Simulation summary

Q: What does EAM (force field) give for Ag1 Cu1 Ti2 (P4mm) (remark: doubtful: it relaxed to a cell whose proportions differ from the given one's by over 8%)?
A: The B<sub>0</sub> is 97 GPa.

Task: estimate the DFT (LDA) result for Al1 Ga2 In1 Sb4 (R3m).
Answer: B<sub>0</sub> 52 GPa

Task: estimate the DFT-r2SCAN result for Al2 N1 P1 (R3m).
Answer: B<sub>0</sub> 122 GPa

Task: estimate the DFT-PBEsol result for zinc blende cadmium selenide.
Answer: B<sub>0</sub> 52 GPa
When CdSe (wurtzite, P63mc) is measured, the bulk modulus is 53 GPa.

Task: estimate the DFT-PBEsol result for cadmium indium sulfide (CdIn<sub>2</sub>S<sub>4</sub>) (I-4).
Answer: B<sub>0</sub> 30 GPa
Measurements on CdIn2S4 (Fd-3m) find a bulk modulus of 78 GPa (powder, high-pressure X-ray diffraction).

Task: estimate the DFT (LDA) result for In3P2Sb (P3m1).
Answer: B<sub>0</sub> 60 GPa

Task: estimate the DFT (LDA) result for half-Heusler HfPtGe (F-43m).
Answer: B<sub>0</sub> 174 GPa

Q: What does PET-OMat-S (machine-learned potential) give for C7 Hf1 Ta4 W2 (R3m)?
A: The B<sub>0</sub> is 311 GPa.

Q: What does PET-OMAD-S (machine-learned potential) give for S8 Si1 Ti3 (R-3m)?
A: The B<sub>0</sub> is 52 GPa.

Q: What does MACE-MPA-0 (machine-learned potential) give for BaCaNb2O6 (P4/mmm)?
A: The B<sub>0</sub> is 170 GPa.

Q: What does DFT-PBE give for calcium oxide (CaO)?
A: The B<sub>0</sub> is 106 GPa.
Experimentally, it has a bulk modulus of 105.9 GPa (lime, adiabatic, ultrasonic).

Task: estimate the DFT-PBE result for Al2 La1 O6 Sc1 (P2<sub>1</sub>/c).
Answer: B<sub>0</sub> 113 GPa